Crystal & Space group & System & Theory & V/N [A^3/atom] & experiment \\
\hline
In$_3$GaO$_6$ & R3 & uniaxial strain ε = -2.4% along [0001] & DFT-PBE & 12 & - \\
SiC & P3m1 & under 1.5 GPa & GFN1-xTB (tight binding) & 11 & SiC (R3m) at ambient pressure: volume 10.33 Å³/atom (diffraction) \\